Task: estimate the r²SCAN+U+rVV10 result for trirutile Cr$_2$O$_6$W.
Answer: formation energy per atom -2.33 eV per atom

Q: What does PBEsol+DMFT at 600 K with J = 0 eV and a fixed double counting, paramagnetic give for Co7Ni3Ga4 in R3 (j: 0.0, double counting: fixed, kelvin: 600)?
A: The PM-state E$_{gap}$ (DMFT) is 0.0 eV, the effective mass enhancement from dynamical mean-field theory is 1.7, the γ$_{DMFT}$ per f.u. is 91.1 mJ/(mol K²), the largest long-lived local moment along one axis in paramagnetic DMFT is 0.3 Bohr magnetons and the max. local √⟨m_z²⟩ (DMFT) is 1.29 Bohr magnetons.

Task: estimate the r²SCAN+U result for Cl$_4$Li$_2$Ni in Cmmm, No. 65.
Answer: computed band gap 3.38 eV

Q: What does r2SCAN meta-GGA give for ordered ZrHg$_{1.5}$Cd$_{1.5}$ in R$\bar{3}$m, No. 166?
A: The formation energy per atom is -0.14 eV per atom.

Task: estimate the HSE06 hybrid DFT result for AuKO$_2$ in Cmcm, No. 63.
Answer: computed band gap 3.22 eV

Q: What does PBEsol+DMFT at 600 K with a fixed double counting, paramagnetic give for Co$_4$Fe$_9$Si$_3$ in Fm$\bar{3}$m, No. 225 (double counting: fixed, kelvin: 600)?
A: The PM-state E$_{gap}$ (DMFT) is 0.0 eV, the largest long-lived local moment along one axis in paramagnetic DMFT is 2.4 Bohr magnetons and the max. local √⟨m_z²⟩ (DMFT) is 2.70 Bohr magnetons.

Task: estimate the r2SCAN meta-GGA result for Cs$_2$Ni$_3$S$_2$ in R$\bar{3}$m, No. 166.
Answer: formation energy per atom -0.55 eV per atom

Task: estimate the r²SCANh result for Cl$_4$CsLiZn in I$\bar{4}$, No. 82.
Answer: formation energy per atom -1.89 eV per atom

Task: estimate the r2SCAN meta-GGA result for Mg2SiS4 in I-42m.
Answer: formation energy per atom -1.27 eV per atom

Q: What does r²SCAN+U give for CsMnNa$_2$O$_4$ in I$\bar{4}$2m, No. 121?
A: The net magnetic moment μ is 0.00 μ_B/atom.

Q: What does r2SCAN meta-GGA give for GdRu$_4$Si$_3$V in P4/nmm, No. 129?
A: The formation energy per atom is -0.84 eV per atom.

Q: What does HSE06+D3 give for O$_4$Pb$_3$Pd in P4mm, No. 99?
A: The computed band gap is 1.37 eV.

Q: What does AFQMC on cohesion (against r²SCAN+rVV10) give for O$_5$Sb$_2$ in C2/c, No. 15?
A: The cohesive energy correction ΔE$_{coh}$ from AFQMC is -0.20 eV per atom.

Task: estimate the r2SCAN meta-GGA result for CuO$_4$S in Cmcm, No. 63.
Answer: net magnetic moment μ 0.00 μ_B/atom

Task: estimate the HSE06 hybrid DFT result for InNaO$_6$Si$_2$ pyroxene.
Answer: volume 11.7 Å³ per atom
Experiment gives InNaO6Si2 (C2/c) a volume of 11.59 Å³/atom (diffraction).

Task: estimate the PBE0 result for BiF$_6$Sb in P1, No. 1.
Answer: formation energy per atom -2.40 eV per atom